Calculated properties

Co3Bi4O6F6 (space group P1)
functional: r2SCAN meta-GGA
maximum spin magnetic moment on a single atom: 2.720 Bohr magnetons

Mg4ZrN4 (space group P-43m, cubic), ε_biax = +0.5% in the (001) plane
functional: DFT (PBE)
atomic volume: 13 A^3/atom

SnCdSe2, free-standing 2D crystal, uniaxial strain of +3% parallel to the shortest primitive vector, no Poisson relaxation
functional: DFT (PBEsol)
remark: doubtful
VBM depth below vacuum: 5.4 eV

ErTlSeTe (space group R3m, rhombohedral)
functional: DFT (PBE)
remark: doubtful
N(E) within ~0.2 eV of EF: 1.475 states/eV per atom
near-EF spin polarization: -82.71 %

Cd2AuAg (space group Fm-3m)
functional: DFT (PBEsol)
E_form: -0.1 eV atom⁻¹

BiSbIBr5, sheet, +2.25% biaxial strain in its plane
functional: PET-OMat-S (machine-learned potential)
strain energy Es: 2.967 meV/atom
mean in-plane stress (σxx + σyy)/2 (negative in compression): 0.348 N/m

MgCuO2 (space group P4mm)
functional: PBE+D3(BJ)
atomic volume: 10 A^3/atom

In3BP4 (space group Pm, monoclinic)
functional: DFT (PBE)
ρ: 4.489 g/cm³
average nearest-neighbor distance: 2.283 Å
a-axis length: 6.519 Å
lattice constant b: 3.926 Å
lattice parameter c: 6.926 Å
lattice angle β of the conventional cell: 90.14 °

IrMoO5 (space group Amm2, orthorhombic), ε_biax = +3.6% in the (001) plane
functional: PBE+U
N(E) within ~0.2 eV of EF: 0.328 states/eV per atom

Sr2MnS4 (space group I4/mmm, tetragonal), ε_biax = +2.4% in the (001) plane
functional: PET-OMat-S (machine-learned potential)
strain energy Es: 6.871 meV/atom
average in-plane stress (σxx + σyy)/2 (tensile > 0): 1.941 GPa

MgCu3O4 (space group Amm2), on the lattice of MgSn3O4
functional: revPBE
N(E) within ~0.2 eV of EF: 0.318 states/eV per atom

BaNbO2S (space group P4/mmm, tetragonal)
functional: DFT (PBE)
remark: without LO-TO splitting
highest optical phonon frequency at Γ: 397 cm⁻¹

TlGa2Sb3 (space group I-4m2, tetragonal)
functional: PET-OMat-S (machine-learned potential)
E_form: 0.0 eV atom⁻¹

γ′-Ni3Al (space group Pm-3m, cubic)
functional: DFT (PBE)
E_form: -0.4 eV atom⁻¹
experiment: formation enthalpy -36.6 kcal/mol (L1_2)

cubic perovskite KNiF3 (space group Pm-3m, cubic), uniaxial [110] strain of -1.2%
functional: PBE+U
net magnetization: 0.0 μ_B/atom

PbCdTe2 (space group R-3m, rhombohedral)
functional: MS2
N(E) within ~0.4 eV of EF: 0.135 states/eV per atom

InGaO3 (space group R-3, rhombohedral), ε_biax = +1.2% in the (0001) plane
functional: DFT (PBE)
out-of-plane strain ε⊥ for the (0001) orientation: -0.965 %

Ag4CuInSn2 (space group Pm, monoclinic)
functional: PET-OMat-S (machine-learned potential)
remark: without LO-TO splitting
highest optical phonon frequency at Γ: 149 cm⁻¹

HfZrO4 (space group P-4m2), +1% biaxial strain in the (001) plane
functional: WC
atomic volume: 11 A^3/atom

zincblende AlP, ε_biax = +1% in the (110) plane
functional: DFT-LDA
calculated band gap: 1.4 eV
experiment: unstrained AlP (F-43m): band gap 2.45 eV (300 K, indirect absorption edge)

Ta3NbRu4 (space group I4/mmm, tetragonal), uniaxial [001] strain of +1.2%
functional: DFT (PBE)
atomic volume: 16 A^3/atom

TiNb4Ru5 (space group P4/mmm, tetragonal), [001], [100] shear strain component = +5.4%
functional: DFT (PBEsol)
N(E) within ~0.2 eV of EF: 0.965 states/eV per atom
strain energy Es: 9.110 meV/atom
τ_shear: 3.800 GPa

Li4Mg2SiGeO8 (space group Pm, monoclinic)
functional: DFT (PBEsol)
remark: doubtful
hole effective mass mh* harmonically averaged over directions: 2.958 m_0

A15 Nb3Sb, ε_biax = -2.4% in the (001) plane
functional: CHGNet 0.3.0 (machine-learned potential)
lowest zone-center optical phonon frequency (negative if imaginary): 75.62 cm⁻¹

FeNi3 (space group Cmmm, orthorhombic)
functional: PW91
atomic volume: 11 A^3/atom
experiment: FeNi3 (Pm-3m): volume 11.14 Å³/atom (diffraction)

zincblende ZnS, [110], [001] shear strain component = +1.5%
functional: MACE-MPA-0 (machine-learned potential)
remark: without LO-TO splitting
highest optical phonon frequency at Γ: 253 cm⁻¹
experiment: unstrained ZnS (F-43m): highest zone-centre phonon 277 cm⁻¹ (Raman scattering at room temperature)

NbWS3Te (space group Pmm2), +2.4% uniaxial strain along [001], other dimensions held
functional: PBE+D3(BJ)
N(E) within ~0.4 eV of EF: 0.444 states/eV per atom
strain energy Es: 3.043 meV/atom
stress along the uniaxial loading direction (positive for tension): 2.384 GPa

RuPdNiSi6 (space group P3m1, trigonal)
functional: DFT (PBEsol)
N(E) within ~0.2 eV of EF: 0.264 states/eV per atom

SiGe (space group P1), at 5 GPa
functional: GFN1-xTB (tight binding)
calculated band gap: 0.0 eV
experiment: Si0.5Ge0.5 (alloy, amorphous): optical gap 1.45 eV (film, hydrogenated a-Si,Ge:H, about 50 at.% Ge, glow discharge, Tauc plot)

MgAgAs-type LuAuSn
functional: DFT (PBEsol)
incompressibility: 99 GPa

PdNiSi2 (space group Pmm2), -1.5% uniaxial strain along [001]
functional: DFT (PBE)
remark: doubtful
atomic volume: 13 A^3/atom

Cd5PbS6 (space group Cm, monoclinic), keeping the Cd5HgS6 lattice
functional: DFT (PBE)
CBM effective mass: 0.30 m_0